{"compound": "Nb4CuGa", "space_group": "I422", "method": "MS2", "electronic density of states near the Fermi level (within about 0.2 eV) [states/eV per atom]": 0.797}
{"compound": "ScZn2SbS3O3", "space_group": "P1", "method": "r²SCAN+rVV10", "formation energy [eV atom⁻¹]": -1.50}
{"compound": "hcp Fe", "space_group": "P63/mmc", "method": "PBEsol", "volume [Å³ per atom]": 9.8, "expt.": "Fe (Im-3m): volume = 11.64 Å³/atom (10 K, diffraction)"}
{"compound": "Ca3BAsO3", "space_group": "P6_3/mmc", "method": "MACE-MPA-0+D3(BJ) (machine-learned potential)", "Hill shear modulus [GPa]": 46.88, "Young's modulus (Voigt–Reuss–Hill average) [GPa]": 115.1, "elastic tensor component C11 [GPa]": 159.4, "elastic tensor component C12 [GPa]": 41.97, "elastic tensor component C13 [GPa]": 26.32, "elastic tensor component C33 [GPa]": 131.3}
{"compound": "Mg3InGaO6", "space_group": "R3m", "method": "PBEsol", "volume [Å³ per atom]": 11.8}
{"compound": "ordered In0.25Al0.75Sb", "space_group": "P-43m", "system": "P = 2 GPa", "method": "mBEEF", "volume [Å³ per atom]": 29.6}
{"compound": "Zn3SSeTe", "space_group": "Cm", "method": "r2SCAN", "direction-averaged optical dielectric constant": 6.633, "mean long-wavelength refractive index": 2.575}
{"compound": "ordered Ta0.5Nb0.5As2", "space_group": "Cm", "system": "uniaxial strain ε = -3% along [001]", "method": "r2SCAN", "volume [Å³ per atom]": 17.8}
{"compound": "MgHfAu2", "space_group": "Fm-3m", "method": "PBEsol", "remark": "without LO-TO splitting", "highest optical phonon frequency at Γ [cm-1]": 242}
{"compound": "thortveitite-type Sc2Si2O7", "system": "+3% (100) biaxial strain, out-of-plane dimension fixed", "method": "r2SCAN", "remark": "without LO-TO splitting", "highest optical phonon frequency at Γ [cm-1]": 1123}
{"compound": "A15 V3Pt", "space_group": "Pm-3n", "method": "MACE-MPA-0 (machine-learned potential)", "formation energy [eV atom⁻¹]": -0.43}
{"compound": "MgAl2SnAs4", "space_group": "I-42m", "method": "PET-MAD-S 1.6 (machine-learned potential)", "incompressibility [GPa]": 59}
{"compound": "NaLaGeO4", "space_group": "P4/nmm", "method": "r2SCAN", "remark": "doubtful: two programs disagree under PBEsol", "c-axis lattice parameter [Å]": 13.81}
{"compound": "Hg3Zn4Te7", "space_group": "I-4m2", "method": "PBEsol", "elastic tensor component C33 [GPa]": 61.69, "elastic tensor component C44 [GPa]": 25.84, "νH": 0.321, "polycrystalline P-wave velocity [km/s]": 3.241, "transverse wave speed cT in a polycrystalline solid [km/s]": 1.664, "elastic Debye temperature θD [K]": 177.4}
{"compound": "In3B2As4Sb", "space_group": "R3m", "method": "PET-MAD-S 1.6 (machine-learned potential)", "elastic tensor component C44 [GPa]": 21.86, "νH": 0.333, "Vickers hardness (empirical model) [GPa]": 3.620, "polycrystalline P-wave velocity [km/s]": 4.119, "transverse wave speed cT in a polycrystalline solid [km/s]": 2.061, "elastic Debye temperature θD [K]": 241.4}
{"compound": "WAg2Cu", "space_group": "I4/mmm", "method": "HSE06", "remark": "doubtful: it includes the strain energy of another functional's geometry", "formation energy [eV atom⁻¹]": 0.97}